formula; space group; system; functional; remark; result; lab value
Br5InK4(001) surface; I4/m, #87; 6.5 Å thick; PBEsol+D3; -; electron affinity (EA) 1.54 eV; -
NiRu4(001) surface; Immm, #71; 6.5 Å thick; LDA; -; electronic density of states near the Fermi level (within about 0.2 eV) 1.262 states/eV per atom; -
Ba2Ir2BGe2; C2/m; neutral Ge-on-B antisite, 28-atom cell; r²SCAN; -; "average displacement of first-nearest-neighbor atoms away from the defect site 0.307 Å; maximum host-atom displacement 0.310 Å"; -
AuCu I; -; -; PBEsol; -; "electronic density of states near the Fermi level (within about 0.4 eV) 0.294 states/eV per atom; arithmetic mean of the Voigt and Reuss shear moduli 38.66 GPa; Hill-averaged Young's modulus 107.9 GPa; stiffness matrix element C11 211.8 GPa; stiffness matrix element C12 149.4 GPa; stiffness matrix element C13 163.0 GPa"; AuCu (fcc, Fm-3m): Young's modulus = 102.97 GPa (polycrystal)
stannite-type Cu2SiTe4Zn; -; vanadium-on-Zn substitution, 1/5 substitution; vdW-DF2; doubtful: it includes the strain energy of another functional's geometry; ΔE_sub 1.11 eV; -
AgBiBr4Cs2I2; I4/mmm, #139; -; PET-MAD-S 1.6 (machine-learned potential); -; heat of formation -1.33 eV atom⁻¹; -
CoPt3; I4/mmm, #139; -; PBEsol; -; heat of formation -0.04 eV atom⁻¹; -
Al2O3; C2/c, #15; -; r²SCAN+D3(BJ)-ATM; -; cell volume per atom 11.5 Å³ per atom; Al2O3 (R-3c): volume = 8.50 Å³/atom (diffraction)
O6RaSb2(10-11) surface; P-31m, #162; 11.0 Å thick; HSE06; -; calculated band-gap energy 4.14 eV; -
Sn2TeS6; P-31m; sheet, 4 layers; HSE06+D3; -; "average nearest-neighbor distance 2.571 Å; thickness between the outermost atoms 21.36 Å; mean interlayer d-spacing 6.140 Å"; -
Al2As5GaIn2(010) surface; Imm2, #44; 8.3 Å thick; HSE06; -; calculated band-gap energy 1.63 eV; -
Ti2MoAlC2; P63mc; Ga substituting for Al, 1 in 8; HSE06; -; electronic density of states near the Fermi level (within about 0.4 eV) 0.258 states/eV per atom; -
CdCl6V2; C2/m, #12; 2D form, 2-layer slab; rVV10; not the ground state; CBM effective mass 0.61 m0; -
AsInO4; Cmcm, #63; -; r²SCAN; -; "a-axis length 5.587 Å; b 8.201 Å; unit-cell parameter c 6.863 Å"; -
Ag7Cu4PdTa4; I4mm, #107; -; N12; -; cell volume per atom 15.6 Å³ per atom; -
AlCaGa2; Pnma, #62; -; SevenNet-0 (machine-learned potential); without LO-TO splitting; maximum zone-center phonon frequency (no LO-TO splitting) 259 cm^-1; -
AgCaLaSi3; Fmmm, #69; -; r²SCAN; -; electronic density of states near the Fermi level (within about 0.4 eV) 0.348 states/eV per atom; -
LaMg2; P63/mmc, #194; Al-on-Mg substitution (site 1 of 2), 1/24 substitution; PBEsol; -; ΔE_sub -0.44 eV; -
BCsH4(001) surface; F-43m, #216; 3.6 Å thick; HISS; -; electron affinity (EA) 0.83 eV; -
Cl2Cs2F4Rh; I4/mmm, #139; neutral vacancy on the Cs sublattice, 36-atom simulation cell, with respect to the elemental phases; PET-OMat-S+D3(BJ) (machine-learned potential); -; E_form 5.13 eV; -
Sc2Bi2Sb2Te9; -; sheet; HSE06; -; electron affinity (EA) 4.06 eV; -
CoGePr; P4/nmm, #129; -; PBEsol; -; "electronic density of states near the Fermi level (within about 0.2 eV) 2.408 states/eV per atom; maximum local spin moment 1.959 μ_B"; -
In2Al2NP3; P3m1; -; LDA; -; calculated highest occupied to lowest unoccupied eigenvalue gap 0.000 eV; -
Br6Ga2Pb; R3, #146; neutral Cu in an interstitial position, 36-atom host supercell; HSE06+D3(BJ); -; "calculated width of the largest electronic gap close to E_F 2.275 eV; calculated highest occupied to lowest unoccupied eigenvalue gap 0.000 eV"; -